First-principles data

Crystal, Space group, System, Method, Remark, Result, experiment
Fe9PtNi2, P4/mmm, -, EAM (force field), doubtful: it relaxed to a cell whose proportions differ from the given one's by over 8%; without LO-TO splitting, maximum zone-center phonon frequency (no LO-TO splitting) 317 cm-1, -
1T-platinum ditelluride, -, +3% [0001] uniaxial strain, rev-vdW-DF2, -, average volume per atom 25.6 A^3/atom, unstrained PtTe2 (P-3m1): volume = 24.43 Å³/atom (diffraction)